Computed values

Calculations on O8 P2 Pb1 Zr1 in P-3m1, no. 164 with DFT-r2SCAN yield a cell volume per atom of 14.3 Å³ per atom. With r²SCAN+rVV10, we obtain for Ca2 La1 Nb1 O6 in R3, no. 146 ((0001) in-plane biaxial strain of -2%) a cell volume per atom of 14.0 Å³ per atom. Calculations on Co4 Ge3 Si1 V4 in P-43m, no. 215 (pressurized to 8 GPa) with DFT-r2SCAN yield a cell volume per atom of 13.0 Å³ per atom. Calculations on Co1 Cs2 Ni2 S4 in Fmmm, no. 69 with N12 yield a cell volume per atom of 24.4 Å³ per atom. With PET-MAD-S 1.6 (machine-learned potential), we obtain for Ga1 In1 Sb2 in P2/m, no. 10 (remark: doubtful) a cell volume per atom of 26.3 Å³ per atom. Calculations on Ga4 S2 Se1 Te1 in Cm, no. 8 ((100) in-plane biaxial strain of -1%) with rVV10 yield a cell volume per atom of 25.6 Å³ per atom. Calculations on mitrofanovite Pt3Te4 with rVV10 yield a cell volume per atom of 24.9 Å³ per atom. Measurements on it find a volume of 23.21 Å³/atom (diffraction). With DFT (LDA), we obtain for C3 Si5 in R3m, no. 160 a cell volume per atom of 11.6 Å³ per atom.